Mg2Pb2Zn3S7 (#8) by GGA-PBEsol → effective mass of electrons 0.78 m_e
Pb5HgS6 (#12), under biaxial strain of +1.6% in the (001) plane by GGA-PBEsol (remark: doubtful: the gap is so narrow that the bands may be inverted) → effective mass of electrons 0.20 m_e
M'-YTaO4 (P2/c) by GGA-PBEsol → V/N 12.1 Å^3/atom; vs experiment: volume = 12.22 Å³/atom (diffraction)
In2Al5P5Sb2 (#160), lattice parameters set to In2Al5P5As2 values by HSE → calculated smallest direct gap 1.195 eV